tetragonal Lu2GeO2 in No. 139 by rSCAN → DOS within ~0.2 eV of EF 0.327 states/eV per atom
BaSrAl4Te4Se4 in C222 by PBEsol → formation energy -1.03 eV per atom
cubic NbC in No. 216 by OFR2 → volume per atom 14.0 Å³ per atom; vs experiment: NbC (Fm-3m): volume 11.16 Å³/atom (diffraction)
tetragonal TiMn2Fe5 in No. 139, -1.5% biaxial strain in the (001) plane by SevenNet-l3i5 (machine-learned potential) → total energy per atom referenced to zero strain 4.056 meV per atom, mean biaxial stress (tension positive) -4.128 GPa